First-principles data

formula & space group & case & functional & calculated band gap [eV] & experiment \\
\hline
TlScS2 & R3m & - & HSE06 hybrid DFT & 1.3 & TlScS2 (P63/mmc): band gap = 1.51 eV (optical) \\
MgBe2H6 & C2 & - & an optimally tuned hybrid & 8.2 & - \\
Mn2FeGe & P4/mmm & - & r2SCAN meta-GGA & 0.0 & - \\
K2BaPo2 & P-3m1 & - & r2SCAN meta-GGA & 1.9 & - \\
KBr & Pm-3m & - & HSE06 hybrid DFT & 5.3 & KBr (phase not stated): band gap = 7.4 eV (single crystal, direct) \\
KLiCd3O4 & Cm & - & r2SCAN meta-GGA & 1.1 & - \\
GaTa4Te4Se4 & F-43m & - & GGA-PBE & 0.0 & - \\
NaReO4 & P-43m & - & r2SCAN meta-GGA & 4.7 & - \\
CrAl2 & I4/mmm & ISPIN = 1 & r2SCAN meta-GGA & 0.0 & - \\
Cd2GeSe4 & I-42m & - & GW (G0W0@r²SCAN) & 2.7 & - \\
Li4SiO4 & P-421c & - & HSE06 hybrid DFT & 7.2 & - \\
Na2CaZn3As4 & P21/m & - & HSE06 hybrid DFT & 0.0 & - \\
Li2PtO3 & C2/m & - & DD-r²SCANH with spin-orbit coupling & 4.2 & band gap = 2.3 eV (UV-visible reflectance) \\
LiTaMoO6 & P21212 & - & r²SCAN+rVV10 & 3.8 & - \\
CsSrBrCl2 & Cmcm & - & HSE06 hybrid DFT & 6.1 & - \\
BaRh2As2 & P3221 & - & r2SCAN meta-GGA & 0.1 & - \\